Q: What does HSE06 give for BaSi3O7 in P21?
A: The theoretical least direct gap is 6.76 eV, the theoretical band gap with spin-orbit coupling is 6.66 eV, the density is 3.30 g/cm³ and the energy above competing phases is 23 meV/atom.

Q: What does HSE06 give for Pb₂BeSi₂O₇ in #136?
A: The theoretical least direct gap is 4.77 eV.

Q: What does HSE06 give for Cs2CuNbOTe3 in P21/c?
A: The theoretical least direct gap is 2.20 eV and the theoretical band gap with spin-orbit coupling is 2.12 eV.

Task: estimate the HSE06 result for LuInF6 in Pmn21.
Answer: theoretical least direct gap 6.98 eV

Q: What does HSE06 give for LiCuP6O16 in P1?
A: The theoretical least direct gap is 3.29 eV.

Q: What does HSE06 give for wurtzite indium arsenide?
A: The theoretical least direct gap is 0.39 eV and the theoretical band gap with spin-orbit coupling is 0.27 eV.
Measurements on InAs (wurtzite, P63mc) find a band gap of 0.44 eV (nanostructure, 300 K, polarized photocurrent spectroscopy).

Task: estimate the HSE06 result for β-GaAlO₃.
Answer: theoretical least direct gap 5.55 eV
Measurements on GaAlO3 (alloy, R-3c) find a band gap of 6.45 eV (film, XPS energy-loss onset).

Task: estimate the r²SCAN result for Ca₃LaH₉ in #164.
Answer: theoretical least direct gap 1.31 eV